Simulation summary

| Formula | Space group | System | Functional | Calculated band gap Eg [eV] | experiment |
|---|---|---|---|---|---|
| SbI3 | - | two-dimensional (2D) nanosheet | DFT (PBEsol) | 2.18 | - |
| orthorhombic MgCdZn2O4 | Amm2 | ε = +1.5% along [010], all other strain components zero | PBE+D4 | 0.70 | - |
| monoclinic Sc3InGa2N6 | Cm | under biaxial strain of +1.5% in the (001) plane | r2SCAN+rVV10 | 1.78 | - |
| hexagonal In2AlN3 | P63mc | - | PBE0@PBE | 2.10 | - |
| SrCd2PSb | P3m1 | - | DFT-LDA | 0.00 | - |
| monoclinic HfSnGeSi3N8 | Pm | at 6 GPa | HSE06@PBE | 3.30 | - |
| trigonal Y2AsTe2S | P-3m1 | - | r2SCAN meta-GGA | 0.00 | - |
| orthorhombic VOF3 | Pnc2 | under biaxial strain of +1.5% in the (100) plane | HSE06 hybrid DFT | 3.51 | - |
| hexagonal Na3Sb | - | - | RPBE | 0.38 | band gap 1.1 eV (hexagonal, n-type photocathode) |
| Bi2S3 | - | sheet, +1.2% biaxial strain in its plane | DFT (PBEsol) | 0.92 | - |
| triclinic InAl2Sb3 | P1 | +4.5% strain applied along the [001] axis | PBE+D3(BJ) | 0.46 | - |
| NiAs-type CrSb | P63/mmc | +2% uniaxial strain along [11-20], other dimensions held | WC | 0.00 | unstrained CrSb (P63/mmc): band gap 0 eV (a metal, no gap) |